Q: What does MACE-MPA-0 (machine-learned potential) give for body-centered cubic niobium (pressurized to 6 GPa)?
A: The volume per atom is 17.6 Å³ per atom.
Experimentally, Nb (Im-3m) at ambient pressure has a volume of 18.56 Å³/atom (diffraction).

Task: estimate the PBEsol result for cubic Ca₃AsP (space group Pm3̄m).
Answer: volume per atom 30.6 Å³ per atom

Task: estimate the PET-OMAD-S+D3(BJ) (machine-learned potential) result for trigonal BaK₂S₂ (space group P3̄m1) (+1% uniaxial strain parallel to [112̄0]).
Answer: volume per atom 30.3 Å³ per atom

Task: estimate the MACE-MPA-0 (machine-learned potential) result for monoclinic PtCo₃SiGe₃ (space group Pm) (remark: without LO-TO splitting).
Answer: top zone-centre optical mode 355 cm-1

Q: What does PBE give for V2MnCoAs2 (space group R3m) (-4.5% biaxial strain in the (11-20) plane, other dimensions held)?
A: The frequency of the lowest Γ-point optical mode (negative values denote imaginary frequencies) is 149.1 cm-1.

Q: What does PBEsol give for tetragonal ordered Ba₁.₅Sr₀.₅ZrSnO₆ (space group I4mm)?
A: The E_form is -2.84 eV per atom.

Q: What does MACE-MPA-0 (machine-learned potential) give for hexagonal NbCo₆Ge₆ (space group P6/mmm)?
A: The E_form is -0.22 eV per atom.

Task: estimate the r2SCAN result for orthorhombic NbP (niobium phosphide) (space group Pnma).
Answer: density of states within about 0.2 eV of the Fermi energy 0.352 states/eV per atom

Q: What does LDA give for rhombohedral PbSnS₂ (space group R3̄m) (remark: doubtful: it includes the strain energy of another functional's geometry)?
A: The relative energy vs. the Cm polymorph is 0.10 meV atom⁻¹.

Task: estimate the PBEsol result for hexagonal ordered Ge₁.₅Si₁.₅N₄ (space group P6̄) (-3% strain along the [112̄0] axis, no transverse cell relaxation).
Answer: energy difference ΔE with respect to the unstrained lattice 11.09 meV atom⁻¹ and uniaxial stress (tension positive) -10.26 GPa

Task: estimate the PBEsol result for wurtzite aluminum nitride (+3% uniaxial strain parallel to [112̄0]).
Answer: harmonic mean of the directional hole effective masses 0.647 m0, energy difference ΔE with respect to the unstrained lattice 8.680 meV atom⁻¹ and uniaxial stress (tension positive) 8.811 GPa

Q: What does PBEsol give for orthorhombic AgGa₃ (space group Cmmm)?
A: The volume per atom is 17.1 Å³ per atom.

Task: estimate the PBE result for tetragonal Pb₂SnHfO₆ (space group P4mm).
Answer: harmonic mean of the directional hole effective masses 0.694 m0

Task: estimate the PBE result for cubic La₃MnBr₃ (space group Pm3̄m) (remark: not the ground state).
Answer: E_form -1.10 eV per atom

Task: estimate the PBE result for PdZnAl4 (space group I422) (+2.4% biaxial strain in the (100) plane, other dimensions held).
Answer: theoretical energy gap 0.00 eV

Q: What does HSE06@PBE give for orthorhombic ordered AlP₀.₂₅As₀.₅Sb₀.₂₅ (space group Pmm2) ((001) plane strained biaxially by +2%)?
A: The theoretical minimum direct band gap is 1.456 eV.